First-principles data

Formula, Symmetry, Functional, Remark, Bulk modulus B [GPa], observed
AgBO2, C2/c, rev-vdW-DF2, -, 82, -
LiRaAgAs2, F222, PET-MAD-S 1.6 (machine-learned potential), -, 51, -
fergusonite YNbO4, C2/c, PBEsol, -, 155, -
NbCo3Al2, P4/mmm, MACE-MPA-0 (machine-learned potential), -, 189, -
Ti2CoPd, P4/mmm, MACE-MPA-0 (machine-learned potential), -, 133, -
Cu6Ru6NbIr3, P3m1, PET-OMat-S (machine-learned potential), -, 215, -
Ti6V6Mn2Cu, Fmmm, PET-OMat-S (machine-learned potential), -, 143, -
ZnIn4P4S, R3m, PET-OMAD-S (machine-learned potential), -, 64, -
LaNi2SbC, Cmcm, PBEsol, -, 115, -
Sr3Ca2Al5Sn, P-6m2, PET-OMat-S (machine-learned potential), -, 35, -
Ir5Rh4, Immm, MACE-MPA-0 (machine-learned potential), -, 373, -
SrIrCuZn, R3m, PET-MAD-S 1.6 (machine-learned potential), -, 71, -
Rh3PtAl4, P4/mmm, PET-MAD-S 1.6 (machine-learned potential), doubtful: it relaxed to a cell whose proportions differ from the given one's by over 8%, 173, -
PbRuO3, P21/m, rVV10, -, 98, "PbRuO3 (orthorhombic perovskite Pbnm, Pnma): bulk modulus = 189.8 GPa (powder, 300 K, synchrotron XRD in diamond anvil cell)"
CoPtCu4, P-3m1, PBEsol, -, 196, -
MgCdZnSeS2, C2, PET-OMat-S (machine-learned potential), -, 54, -
MgHfSb, Fmmm, PBEsol, -, 76, -
Ta3Mo13, Pm-3m, MACE-MPA-0 (machine-learned potential), -, 308, -
Co11Pd3, P3m1, PBEsol, -, 228, -
YWN3, C2/m, SevenNet-0 (machine-learned potential), doubtful: it relaxed to a cell whose proportions differ from the given one's by over 8%, 118, -
CdIn2GeAs4, I-42m, PBEsol, -, 59, -
BeCu2I4, I-42m, PBEsol, -, 28, -
VCr7, I4/mmm, PBEsol, -, 272, -
V2Pd2C, R-3m, PET-MAD-S 1.6 (machine-learned potential), -, 184, -
TaCo6Al5, Cmmm, MACE-MPA-0 (machine-learned potential), -, 204, -
La2YMn4Sn4, Immm, PET-OMat-S (machine-learned potential), not the ground state, 57, -
Cd2PbGeP4, I-4, PET-MAD-S 1.6+D3(BJ) (machine-learned potential), -, 66, -
Y5CuIn4, P4/mmm, PET-OMat-S (machine-learned potential), -, 58, -
Fe2Si8As3P5, P1, SevenNet-l3i5 (machine-learned potential), -, 97, -
LaRhGe, C2/m, PBEsol, -, 82, -
Ta3Nb2Fe, Cmmm, PBEsol, -, 207, -
LaIn6, P4/nbm, MACE-MPA-0 (machine-learned potential), -, 46, -